DFT (PBEsol) predicts that ordered Mg₀.₃₇₅Zn₀.₆₂₅O (space group P3m1) (12% unlike-species pairs, P3m1 ordering) has a theoretical electronic band gap of 1.09 eV.

DFT (PBE) gives N₂NbRu (space group P4/mmm) (under an applied pressure of 6 GPa) a theoretical electronic band gap of 0.00 eV.

HSE06+D3(BJ) gives 3C-gallium phosphide a theoretical electronic band gap of 2.34 eV. In experiments on it, the band gap is 2.26 eV (zinc blende, indirect).

r2SCANh predicts that ScInN2 (space group C2) has a theoretical electronic band gap of 2.79 eV.

r2SCAN meta-GGA gives Ag₃CuSn₄ (space group P3̄m1) a theoretical electronic band gap of 0.00 eV.

r2SCAN meta-GGA gives WMoS2Se2 (space group P-6m2) a theoretical electronic band gap of 0.93 eV. In the lab, WMoS2Se2 (alloy, P63/mmc) shows an optical gap of 1.74 eV (nanostructure, UV-Vis absorbance).

r2SCAN meta-GGA predicts that CrVO4-type O₄PV has a theoretical electronic band gap of 0.60 eV.

DFT-LDA predicts that TaW7 (space group P2/m) (-0.75% uniaxial strain along [001]) has a theoretical electronic band gap of 0.00 eV.

DFT (PBE) gives a 2D sheet of magnesium iodide (MgI₂) a theoretical electronic band gap of 3.64 eV.

optB88-vdW predicts that Ge₄HfTaZr₂ (space group Pmmm) (+0.5% (010) biaxial strain) has a theoretical electronic band gap of 0.00 eV.

AM05 gives Ge₇Si₄Sn₃ (space group R3m) (43% unlike-species pairs, R3m ordering) a theoretical electronic band gap of 0.00 eV.

r2SCAN meta-GGA gives C₃NbTa₂ (space group P6̄) a theoretical electronic band gap of 0.00 eV.

GW (G₀W₀@PBE) gives strontium hafnate (SrHfO₃) (space group Pm3̄m) (at the lattice parameters of SrTiO₃) a theoretical electronic band gap of 5.90 eV. Experiment gives unstrained SrHfO3 (cubic perovskite, Pm-3m) a band gap of 6.1 eV.

r2SCAN+rVV10 gives beta-PtZr a theoretical electronic band gap of 0.00 eV. Experimentally, PtZr (Cmcm) has a band gap of 0 eV (a metal, no gap).

DFT-LDA predicts that Ni2AgCu3 (space group Pm) (+2.4% biaxial strain in the (001) plane) has a theoretical electronic band gap of 0.00 eV.

HSE06@PBE predicts that ordered Hf₀.₅Zr₀.₅SiO₄ (space group I4̄m2) has a theoretical electronic band gap of 6.98 eV.

PBE0@PBE predicts that Al2AsPO8 (space group P222) (-0.8% biaxial strain in the (100) plane) has a theoretical electronic band gap of 6.19 eV.

HSE06@PBE predicts that clinopyroxene magnesium metagermanate (under an applied pressure of 3 GPa) has a theoretical electronic band gap of 4.26 eV. Measurements on MgGeO3 (Pbca) at ambient pressure find an optical gap of 5.68 eV (polycrystal, 295 K, diffuse reflectance).

DFT (PBEsol) predicts that zincblende aluminum arsenide (space group F4̄3m) (-4.5% (110) biaxial strain) has a theoretical electronic band gap of 0.46 eV. As measured, unstrained AlAs (F-43m) has a band gap of 2.13 eV (indirect).

GW (G₀W₀@PBE) predicts that BaHfO₆PbSr (space group F4̄3m) has a theoretical electronic band gap of 3.51 eV.

HSE06 hybrid DFT predicts that MoS₃SeTi (space group P3m1) has a theoretical electronic band gap of 0.00 eV.

DFT (PBEsol) predicts that TiSi2NbC4 (space group P3m1) (-2.4% biaxial strain in the (0001) plane, other dimensions held) has a theoretical electronic band gap of 0.00 eV.

GFN1-xTB (tight binding) gives beta-Cu2HgI4 (space group I-42m) (-2.4% uniaxial strain along [110]) a theoretical electronic band gap of 2.73 eV. When Cu2HgI4 (I-42m) is measured, the band gap is 1.96 eV (film, optical measurement).

r2SCAN meta-GGA predicts that HfN₂V (space group P6̄m2) ((0001)-plane biaxial strain: +2.4%, cell clamped out of plane) has a theoretical electronic band gap of 0.00 eV.